Within r2SCAN+D3(BJ), AuBrGaI3 (P1) is found to have a formation energy of -0.66 eV per atom.

Within GGA-PBEsol, the Cu_i^{0} defect in Cd7HgS7Se (R3m) (vs. pure elements, 48 atoms/cell) (remark: doubtful) is found to have an E_form of 1.36 eV.

BiCuS2(11-20) (R-3m) (8.3-Å-thick slab) was studied in HSE06 hybrid DFT, where its CBM depth below vacuum equals 3.22 eV.

Within HSE06 hybrid DFT, rutile O2Ti (P42/mnm) is found to have a volume per atom of 10.3 Å³/atom. In experiments on O2Ti (P42/mnm), the volume is 10.39 Å³/atom (diffraction).

CsNaSb(100) (I4/mmm) (5.5-Å-thick slab) was studied in r2SCAN meta-GGA, where its CBM depth below vacuum equals 1.49 eV.

Br2Cl5Cs8Se (P2/m) (distant pair) was studied in HSE06 hybrid DFT, where its minimum Se–Se separation equals 8.670 angstrom.

The Ga_Zn defect in CoO6Sr3Zn (R-3c) (site fraction 1/4) was studied in HSE06 hybrid DFT, where its total spin moment m_s of the cell equals 3 μ_B and its largest atomic spin magnetic moment equals 1.058 μ_B.

Ag2Al2Se3Te (C2) was studied in HSE06 hybrid DFT, where its theoretical maximum gap around the Fermi energy equals 2.194 eV and its theoretical ε(lowest unoccupied) − ε(highest occupied) equals 2.194 eV.

Within HSE06 hybrid DFT, the Sb_Zr defect in zircon-type O4SiZr (site fraction 1/8) is found to have a theoretical maximum gap around the Fermi energy of 2.657 eV, a theoretical ε(lowest unoccupied) − ε(highest occupied) of 1.244 eV, a total spin moment m_s of the cell of 1 μ_B and a largest atomic spin magnetic moment of 0.282 μ_B. Measurements on undoped O4SiZr (body-centred tetragonal, I41/amd) find a band gap of 6.5 eV (approximate).

Within optPBE-vdW, the Se_Sn^{0} defect in In2Se4SnY (P2/m) (calculated in a cell of 32 atoms) (remark: doubtful: the cell's symmetry or starting geometry may have kept it from a lower structure) is found to have an electronic DOS in a window of about ±0.4 eV centered on the Fermi energy of 0.260 states/eV per atom.

Within SevenNet-0 (machine-learned potential), CoFeTa4 (I422) is found to have a G_H of 44.52 GPa, a Young's modulus (Voigt–Reuss–Hill average) of 125.4 GPa, a C11 of 275.7 GPa, a C12 of 207.5 GPa, a C13 of 194.7 GPa and a C33 of 311.7 GPa.

Hf6MnPd4Ti (I4mm) was studied in r2SCAN meta-GGA (remark: not the ground state; doubtful), where its formation energy equals -0.46 eV per atom.

Within r2SCAN+D3(BJ), Mg8PSe7 (Imma) (middle impurity pair) (remark: doubtful: it includes the strain energy of another functional's geometry) is found to have an E_int of the pair (< 0 for attraction) of -0.037 eV.

Within r2SCAN meta-GGA, C4SiTa2Zr(11-20) (P3m1) (5.0-Å-thick slab) is found to have a valence band maximum below the vacuum level of 3.60 eV.

Within DFT-LDA, the V_In^{0} defect in Cs2F5In (P4/mmm) (calculated in a cell of 32 atoms) is found to have a total spin moment m_s of the cell of 3 μ_B and a largest atomic spin magnetic moment of 0.460 μ_B.

Within r2SCAN meta-GGA, AgAlSe2(11-20) (R-3m) (3.7-Å-thick slab) is found to have a mean nearest-neighbour distance of 2.449 angstrom, a vertical distance between the film's topmost and bottommost nuclei of 2.349 angstrom and a min. internuclear distance of 2.410 angstrom.